According to r2SCAN+rVV10, C11H18CdO10 in P-1 has a V/N of 8.9 A^3/atom. At the r²SCAN level, MgPd₂In₄ in R3̄m, no. 166 shows a V/N of 22.8 A^3/atom. At the r²SCAN level, AlAsO₄ in C222₁, no. 20 shows a V/N of 15.2 A^3/atom. Experiment gives AlAsO4 (P3121) a volume of 13.66 Å³/atom (diffraction). According to r²SCAN, La₂Ni₄AuSn₃ in P4̄m2, no. 115 has a V/N of 20.0 A^3/atom. At the r²SCAN level, Sr₂Fe₂Ge₂N in C2/m, no. 12 shows a V/N of 19.6 A^3/atom. At the r2SCAN+rVV10 level, GdSbSe in P4/nmm, no. 129 shows a V/N of 25.5 A^3/atom. According to r2SCAN+rVV10, ZnInAlTe₂Se₂ in P1, no. 1 has a V/N of 28.5 A^3/atom. At the r2SCAN+U level, orthorhombic perovskite SrUO₃ shows a V/N of 16.1 A^3/atom.